First-principles data

C$_{2}$H$_{6}$AuO$_{2}$PS$_{2}$ in P$\bar{1}$ by r²SCAN+rVV10 => mean atomic volume 12.7 Å³/atom [measured: volume = 13.46 Å³/atom (193 K, diffraction)]
HfRuZn$_{11}$ in C2/m by r2SCAN => mean atomic volume 14.6 Å³/atom
Na$_{5}$AmO$_{4}$ in Immm by r2SCAN => mean atomic volume 14.9 Å³/atom
Tl$_{4}$ZnBr$_{6}$ in P4/mnc by r²SCAN+rVV10 => mean atomic volume 30.3 Å³/atom
La$_{6}$SbAs$_{2}$P$_{3}$ in C2/m by r²SCAN+rVV10 => mean atomic volume 29.4 Å³/atom
LaNi$_{5}$Al$_{7}$ in Imm2 by r2SCAN => mean atomic volume 14.3 Å³/atom
KZr$_{2}$Se$_{6}$ in Immm by r²SCAN+rVV10 => mean atomic volume 24.8 Å³/atom
CuMnTe$_{3}$ in P$\bar{1}$ by r2SCAN => mean atomic volume 25.0 Å³/atom
V$_{6}$CS$_{2}$ in C2/m by r2SCAN => mean atomic volume 11.8 Å³/atom
Tl$_{2}$CrPu$_{3}$O$_{12}$ in C2/m by r2SCAN => mean atomic volume 16.9 Å³/atom
AgFeBr$_{5}$ in C2/c by r²SCAN+U+rVV10 => mean atomic volume 31.1 Å³/atom
C$_{16}$H$_{15}$BrCl$_{3}$NO$_{2}$ in P$\bar{1}$ by r²SCAN+rVV10 => mean atomic volume 11.0 Å³/atom
CdS$_{2}$O$_{3}$·2H$_{2}$O in P2$_{1}$/c by r²SCAN+rVV10 => mean atomic volume 11.3 Å³/atom [measured: volume = 11.69 Å³/atom (293 K, diffraction)]
Sc$_{4}$Rh$_{2}$AgIn in R$\bar{3}$m by r2SCAN => mean atomic volume 18.7 Å³/atom
Rb$_{2}$CuVBr$_{6}$ in P$\bar{3}$m1 by r²SCAN+U+rVV10 => mean atomic volume 28.5 Å³/atom
LaIrGaN in P4/nmm by r2SCAN => mean atomic volume 17.5 Å³/atom